DFT results

Calculations on La2Ga2TeSe3 (Pm) with DFT-r2SCAN yield an E_f of -1.51 eV per atom.
With DFT (LDA), we obtain for Zn₄CdS₄Te (#160) a cell volume per atom of 21.4 Å^3/atom.
Calculations on Sn2PbTe3 (P6322) with DFT (LDA) yield a cell volume per atom of 31.6 Å^3/atom.
With DFT-PBEsol, we obtain for RhCs₂ClBr₅ (#107) a c13 of 10.33 GPa, a c33 of 16.18 GPa, a c44 of 7.44 GPa, a maximum local spin moment of 0.487 μB, a ν_VRH of 0.308 and a longitudinal acoustic velocity (polycrystalline average) of 2.024 km/s.
With DFT-PBEsol, we obtain for AlKSi (#194) (remark: doubtful: two programs disagree under PBEsol) a lattice thermal conductivity κL along c at 300 K of 2.194 W/m·K.
With DFT-PBEsol, we obtain for Zn2Pb3S3Se2 (R-3m) a cell volume per atom of 22.4 Å^3/atom.
Calculations on Zn₂TaTi (#123) with HISS yield an average DOS within approximately ±0.2 eV of the Fermi level of 0.348 states/eV per atom, a spin polarization around the Fermi energy of -0.77 % and a maximum local spin moment of 0.992 μB.
With r2SCAN+D3(BJ), we obtain for HfOHI (#166) a hole effective mass (harmonic mean over directions) of 0.504 m_0.
With DFT-PBEsol, we obtain for TaScO₄ (#15) ((001) in-plane biaxial strain of -3.6%) a cell volume per atom of 10.5 Å^3/atom.
Calculations on AlAu₂Ta (#194) with DFT-PBEsol (remark: without LO-TO splitting) yield a top zone-centre optical mode of 303 1/cm.
Calculations on La2WN4 (Fddd) with PET-MAD-S 1.6+D3(BJ) (machine-learned potential) yield a min. optical phonon freq. at Γ (imag. as negative) of 56.96 1/cm.
Calculations on RhIr₂Mg₃Si₃ (#189) with PET-OMAD-S (machine-learned potential) yield a B0 of 155 GPa.
With DFT-HSE06, we obtain for SnCs₂I₃Br (#107) (remark: doubtful: it includes the strain energy of another functional's geometry) an E_f of -1.33 eV per atom.
Experiment gives unstrained CuGeO3 (Pmma) a volume of 11.98 Å³/atom (diffraction). Calculations on orthorhombic CuGeO₃ (#51) (-1.5% uniaxial deformation along [010]) with r2SCAN+D3(BJ) (remark: not the ground state) yield a cell volume per atom of 11.7 Å^3/atom.
With DFT-PBEsol, we obtain for Li₂KF₃ (#71) ((010) in-plane biaxial strain of +1.6%) (remark: without LO-TO splitting) a top zone-centre optical mode of 445 1/cm.
Calculations on WTi₅Sb₂ (#115) with DFT-PBEsol (remark: doubtful: the average over energy may be far from the value at the Fermi level itself, and can even change the other way) yield an average DOS within approximately ±0.2 eV of the Fermi level of 1.460 states/eV per atom.
Calculations on MoVTi₂C₄ (#10) with PET-MAD-S 1.6 (machine-learned potential) yield an E_f of -0.70 eV per atom.
With r2SCAN+D3(BJ), we obtain for AgCuIn2Te4 (I-42m) (-1% biaxial strain in the (001) plane) a strain energy per atom of 1.014 meV atom⁻¹ and a ⟨σ∥⟩ (tension positive) of -0.520 GPa.
Calculations on CaNbB4 (P6/mmm) with PET-MAD-S 1.6 (machine-learned potential) yield a cell volume per atom of 10.4 Å^3/atom.
Calculations on Fe₂RuOsP₈ (#12) with DFT-PBEsol yield an isotropic shear modulus μ (Hill approximation) of 158.2 GPa, a Young's modulus (Voigt–Reuss–Hill average) of 377.8 GPa, a maximum zone-centre vibrational frequency of the computational cell of 507.4 1/cm, a RuFeP₄–OsFeP₄ mixing energy (P2/m endmembers as reference) of -0.692 meV atom⁻¹, a ν_VRH of 0.194 and a longitudinal acoustic velocity (polycrystalline average) of 7.879 km/s.
With DFT-r2SCAN, we obtain for AlKO₂ (#33) (with the lattice vectors of AgAlO₂) a min. optical phonon freq. at Γ (imag. as negative) of -59.63 1/cm.
With PET-MAD-S 1.6+D3(BJ) (machine-learned potential), we obtain for ZnHg₃SeSTe₂ (#38) a cell volume per atom of 29.2 Å^3/atom.
With DFT-r2SCAN, we obtain for Ge2Si2C (R3m) (-1.2% biaxial strain in the (0001) plane) (remark: without LO-TO splitting) a top zone-centre optical mode of 774 1/cm.
With HISS, we obtain for Ti3MgN2 (P63/mmc) a computed bandgap of 0.00 eV.
Calculations on C₂Si₃ (#12) with DFT-HSE06 (remark: doubtful: it includes the strain energy of another functional's geometry) yield an E_f of 0.34 eV per atom.
With DFT-r2SCAN, we obtain for ordered Mg₀.₇₅Cd₀.₂₅Ge₂ (#166) a cell volume per atom of 21.3 Å^3/atom.
With DFT-PBEsol, we obtain for Al₂Ti₆C (#123) (remark: without LO-TO splitting) a top zone-centre optical mode of 710 1/cm.
With DFT-PBEsol, we obtain for Li₂RbCsSe₂ (#99) a CBM effective mass of 0.26 m_0.
Calculations on Ti₄C (#141) with DFT-HSE06 yield a computed bandgap of 0.00 eV.
With rSCAN, we obtain for RbKNaAs (P63mc) a cell volume per atom of 34.3 Å^3/atom.
Calculations on YInGa2N4 (I-4) with PET-OMat-S (machine-learned potential) yield an E_f of -0.57 eV per atom.
With AM05, we obtain for Ba2WO4 (I4/mmm) an average DOS within approximately ±0.2 eV of the Fermi level of 0.359 states/eV per atom.